compound	space group	functional	remark	result	measured
Ba3Sn6As4S15	R3m	r2SCAN+rVV10	-	magnetization M 0.00 μB/atom	-
BiTeI	P3m1	r2SCAN+D4	-	magnetization M 0.00 μB/atom	-
Pt2Be3	I4/mmm	r2SCAN+rVV10	-	maximum plasma frequency over all directions 6.46 eV; ħω_p,max − ħω_p,min 2.30 eV	-
CuAuSe4	P2_1/m	r2SCAN	-	magnetization M 0.00 μB/atom	-
ScGe2AsI2	P3m1	r2SCAN+rVV10	-	formation energy per atom -0.65 eV per atom	-
RbBrF2	R-3m	HSE06	-	calculated smallest direct gap 4.77 eV	-
NiSi3	R3m	PBEsol	-	volume 14.8 Å3/atom	-
TiO(SeO4)	P2_12_12_1	r2SCAN+rVV10	-	formation energy per atom -1.78 eV per atom	-
ZnGa4	P4/mmm	r2SCAN+rVV10	-	ρ 6.30 g/cm3; E_compound − E_competing phases 97 meV/atom; cohesive energy 2.67 eV per atom; DOS(EF) 0.38 per eV per atom	-
CsBrF	Pmma	r2SCAN	-	magnetization M 0.00 μB/atom	-
CaBC7	P-6m2	PBEsol	-	ρ 2.31 g/cm3; DOS(EF) 0.17 per eV per atom	-
LaFe12B6	R-3m	r2SCAN	-	formation energy per atom -0.16 eV per atom	-
GdZrIr2H4	Amm2	r2SCAN	-	formation energy per atom -0.65 eV per atom	-
Zr3Ni	Cmcm	r2SCAN	-	magnetization M 0.00 μB/atom	-
CaZrPt	F-43m	r2SCAN	-	formation energy per atom -0.49 eV per atom	-
Ac2AgGa7	P-4m2	isotropic Eliashberg theory in PBEsol	-	superconducting transition temperature from isotropic Eliashberg theory 0.0 K	-
MgCd(SCN)4	I-4	r2SCAN	-	volume 20.0 Å3/atom	-
ThCl2	R-3m	PET-MAD, harmonic (on a structure that the potential relaxed and DFT didn't)	-	MLIP-predicted lowest ω_opt(Γ) (< 0 if imaginary) 152 1/cm; MLIP highest zone-center phonon frequency without the non-analytical correction 269 1/cm; lowest cell-doubling zone-boundary phonon frequency (MLIP, imaginary modes shown as negative) 10 1/cm; largest imaginary phonon frequency from a machine-learning potential (given as negative, 0 if none) 0 1/cm; phonon ω_max (MLIP) 271 1/cm; average phonon frequency from a machine-learning interatomic potential 150 1/cm	-
K2ZnTe2	Ibam	r2SCAN	-	volume 35.7 Å3/atom	-
BaZnPF	P4/nmm	r2SCAN	-	volume 20.4 Å3/atom	volume 20.42 Å³/atom (293 K, diffraction)
Ta2W	I4/mmm	PBEsol	-	electron-phonon-coupling-weighted log-average phonon energy 13.7 meV; defect-free London length λL 34 nm; ξ_clean 369 nm; superconducting gap variation over the Fermi surface 61 %; λ × mean-squared phonon energy 142 meV²	-
NaBiTi2O6	R3	r2SCAN, an upper bound	-	stabilisation energy of the polar phase relative to the non-polar reference 28.6 meV/atom; polarization switching barrier 28.6 meV/atom	-
TiCuAl2	P4/mmm	r2SCAN	-	magnetization M 0.00 μB/atom	-
YCuOSe	R-3m	LDA	-	volume 15.7 Å3/atom	-
GaTeI	Pnma	HSE06	-	calculated energy band gap 2.33 eV	-
Th2Cu	I4/mcm	r2SCAN+rVV10	-	ρ 11.67 g/cm3; E_compound − E_competing phases 10 meV/atom; cohesive energy 5.69 eV per atom; DOS(EF) 1.07 per eV per atom	-
NaB6	Pm-3m	r2SCAN	-	magnetization M 0.00 μB/atom	-
V2MoO8	Cm	r2SCAN	without LO-TO splitting	highest-frequency Γ mode without LO–TO splitting 1037 1/cm	-
Cs2GeO3	Cmce	HSE06	-	calculated energy band gap 4.81 eV	-
CaHSeI	Pmn2_1	r2SCAN+rVV10	-	volume 28.4 Å3/atom	-
K3Li(SO4)2	P-3m1	r2SCAN	-	formation energy per atom -2.02 eV per atom	-
PbTe2	I4/mcm	r2SCAN+rVV10	-	magnetization M 0.00 μB/atom	-